## orthorhombic magnesium cadmium sulfide (MgCd₂S₃) [Imm2, No. 44]
PBE0@PBE results
calculated smallest direct gap: 3.448 eV

## tetragonal ordered Sr₀.₅Ca₀.₅SnO₃ [P4/mmm, No. 123], at the lattice parameters of SrCaTi₂O₆
PBE results
calculated smallest direct gap: 3.050 eV

## MnSO4 [Cmcm], spins alternating (001) planes
WC results
calculated smallest direct gap: 2.325 eV

## tetragonal Rb₄HCl₃ [P4/mmm, No. 123], -0.5% equibiaxial strain in (100)
PBEsol+D3 results
calculated smallest direct gap: 3.528 eV

## tetragonal magnesium scandium gallium carbide (MgScGaC₂) [P-4m2, No. 115]
HSEsol results
remark: doubtful: the step to a band edge, which was taken from another method's bands, may not hold here
calculated smallest direct gap: 1.195 eV

## Al₂NCl, nanosheet, +1.5% in-plane biaxial strain
PBE results
calculated smallest direct gap: 2.712 eV

## LiInPI [R3m]
PBEsol results
calculated smallest direct gap: 1.008 eV

## rhombohedral ScAlO₃ (scandium aluminate) [R32, No. 155]
r²SCAN results
calculated smallest direct gap: 5.138 eV

## CuAu-ordered Ga₀.₅Al₀.₅N, 12 GPa
GLLB-SC results
calculated smallest direct gap: 5.088 eV

## HAlO₂, nanosheet
r2SCAN+D4 results
calculated smallest direct gap: 5.087 eV

## ZnTiO3 [Pna21]
HSEsol results
calculated smallest direct gap: 4.452 eV
lab value: ZnTiO3 (R-3): band gap 3.1 eV

## beta-cristobalite SiO2 [I-42d], at 7.5 GPa
GW (G₀W₀@PBE) results
calculated smallest direct gap: 9.479 eV
lab value: SiO2 (P42/mnm) at ambient pressure: optical gap 8.75 eV (single crystal, 290 K, optical absorption threshold)

## cubic lithium bismuth hafnium oxide (LiBiHf₂O₆) [Fm-3m, No. 225]
HSE06@PBE results
calculated smallest direct gap: 2.457 eV

## 2H-silicon carbide, 5 GPa
HSE06 results
calculated smallest direct gap: 5.128 eV
lab value: SiC (3C, F-43m) at ambient pressure: smallest direct gap 6.0 eV (298 K)

## hexagonal SnC (tin carbide) [P-6m2, No. 187]
GW (G₀W₀@PBE) results
calculated smallest direct gap: 1.518 eV

## tetragonal MgGeO₂ [P4mm, No. 99], 1 GPa
r2SCAN+rVV10 results
calculated smallest direct gap: 2.094 eV

## orthorhombic ordered W₀.₇₅Mo₀.₂₅Se₁.₅Te₀.₅ [Pmm2, No. 25], +5.4% [010]/[001] shear strain
PBE0 results
calculated smallest direct gap: 2.131 eV

## rhombohedral zinc thallium aluminum oxide (ZnTlAlO₄) [R3m, No. 160]
rVV10+U results
calculated smallest direct gap: 1.083 eV

## cubic ordered NaBr₀.₇₅Cl₀.₂₅ [Pm-3m, No. 221], -1% equibiaxial strain in (001)
HSE06@PBE results
calculated smallest direct gap: 5.617 eV

## monoclinic SnSi₂Ge₃ [Cc, No. 9], +0.75% equibiaxial strain in (001)
r2SCAN+rVV10 results
calculated smallest direct gap: 0.588 eV

## tetragonal calcium lanthanum aluminum oxide (CaLaAlO₄) [I4mm, No. 107], at the lattice parameters of SrLaAlO₄
HSE06@PBE results
calculated smallest direct gap: 5.396 eV

## monoclinic GeSi₂O₆ [C2, No. 5], +0.5% equibiaxial strain in (010)
HSE06@PBE results
calculated smallest direct gap: 6.450 eV

## MgZnS2 [R-3m]
HSE06@PBE results
calculated smallest direct gap: 2.498 eV

## monoclinic magnesium hafnium tantalum oxide (MgHfTa₂O₈) [C2, No. 5]
HSE06@PBE results
calculated smallest direct gap: 5.795 eV